Task: estimate the r²SCAN result for RaBa [Pm-3m].
Answer: crystal density 4.40 g/cc, atomization energy per atom 1.75 eV/atom and total density of states (TDOS) at EF 1.10 per eV per atom

Q: What does r²SCAN give for Hf2TiSb [I-4]?
A: The heat of formation is -0.43 eV/atom.

Task: estimate the r²SCAN+rVV10, from the optical spectrum result for BaZnH [P4/nmm].
Answer: Drude plasma frequency 3.25 eV

Task: estimate the DD-r²SCANH result for lithium metavanadate (LiVO3) [R3c].
Answer: calculated bandgap energy 4.20 eV
Experiment gives LiVO3 (C2/c) a band gap of 3.1 eV (powder, 295 K, diffuse reflectance).